Simulation summary

WMoS2Se2 (space group No. 187) by HSE06@PBE => calculated energy band gap 1.40 eV; vs observed: WMoS2Se2 (alloy, P63/mmc): optical gap = 1.74 eV (nanostructure, UV-Vis absorbance)
PbZnSe2 (space group No. 156), external pressure of 2 GPa by HSE06@PBE => calculated smallest valence-to-conduction band gap at the same k-point 1.912 eV
Cu5NiSn2 (space group No. 38), external pressure of 7.5 GPa by DFT-PBEsol => longest Cu bond length in the first coordination shell 2.847 Å, volumetric change -4.718 %
ScAlN2 (space group No. 123), sheared by +1.5% between the [100] and [001] axes by SCAN => conduction-band effective mass 0.28 mₑ